According to PET-MAD-S 1.6+D3(BJ) (machine-learned potential), tetragonal CsPb$_{2}$F$_{5}$ (cesium lead fluoride) (I4/mmm, No. 139) (-0.8% uniaxial deformation along [100]) has a volume per atom of 19.0 Å3/atom.
According to DFT-HSE06, orthorhombic MoPt$_{3}$ intermetallic (Pmmn, No. 59) (+1.6% equibiaxial strain in (100)) has a lowest ω$_{opt}$(Γ) (< 0 if imaginary) of 78.96 cm⁻¹.
According to HISS+SOC, Ba2MnH7 (Cm) (on the lattice of Ba2ReH7) has a computed band gap E$_{g}$ of 3.56 eV.
Experimentally, ScVO4 (I41/amd) at ambient pressure has a highest zone-centre phonon of 914.2 cm⁻¹ (powder, Raman). At the HISS level, zircon-type ScVO4 (I41/amd) (at 6 GPa) (remark: without LO-TO splitting) shows a highest optical phonon frequency at Γ of 1026 cm⁻¹.